Simulation summary

Task: estimate the PBEsol result for AgLi2PS4 (I-42m) (+6.75% shear strain between [100] and [001]).
Answer: energy relative to the unstrained cell 4.139 meV/atom and shear stress 1.031 GPa

Q: What does LDA give for HfTi2Mo (Immm) (on the lattice of HfTi2Cr)?
A: The density of states within about 0.2 eV of the Fermi level is 1.115 states/eV per atom and the mean Fermi velocity is 3.195 10⁵ m/s.

Q: What does PET-OMat-S (machine-learned potential) give for Sr2CaSSe2 (C2/c)?
A: The volume is 28.6 Å³/atom.

Task: estimate the r2SCAN result for LaSc2LuO6 (P3m1).
Answer: mean electron mass 1.15 m_e

Q: What does r2SCAN give for low-pressure magnesium boronitride (+1.5% [11̄00] uniaxial strain)?
A: The static permittivity is 8.8.

Q: What does PBEsol give for fluorite-type lutetium dihydride?
A: The phonon-limited resistivity at 300 K is 11.5 μΩ cm.
Measurements on it find a resistivity of 9.3 μΩ cm (cubic fluorite, 295 K, four-probe resistivity).

Task: estimate the PBEsol result for Al₃GaP₂N₂ (I4/mmm) (remark: doubtful: the cell and its end members may not have kept one structure).
Answer: energy of mixing from Ga2PN and Al2PN in the P4/mmm structure -10.97 meV/atom

Task: estimate the WC result for GeSiC (Imm2) (-1.5% [100] uniaxial strain).
Answer: volume 14.2 Å³/atom

Task: estimate the HSE06 result for LiLaS2 (I41/amd) (on the lattice of LiYS2).
Answer: computed band gap 2.44 eV

Q: What does LAK give for GaAlBAs3 (Imm2)?
A: The energy of formation is -0.20 eV/atom.

Task: estimate the r2SCAN result for EuGe2-type calcium disilicide.
Answer: volume 21.4 Å³/atom
In experiments on it, the volume is 22.25 Å³/atom (diffraction).

Q: What does TM give for ZrNiCuSi2 (I-4m2)?
A: The energy of formation is -0.78 eV/atom.

Q: What does AM05 give for Y3GaAlN5 (I4mm) (remark: doubtful: the gap is so narrow that the bands may be inverted)?
A: The mean electron mass is 0.58 m_e.

Task: estimate the r2SCAN result for YScIn₂N₄ (C2/m) (biaxially strained by +1.2% in the (001) plane).
Answer: energy relative to the unstrained cell 3.593 meV/atom and mean in-plane stress, positive in tension 3.590 GPa

Q: What does PBEsol give for MgCd₂Zn₃Te₆ (P3m1)?
A: The computed smallest direct gap is 0.852 eV.

Q: What does PET-OMAD-S (machine-learned potential) give for ordered Mg₀.₅Cd₀.₅S (I4̄2d) (remark: without LO-TO splitting)?
A: The top optical phonon is 346 cm-1.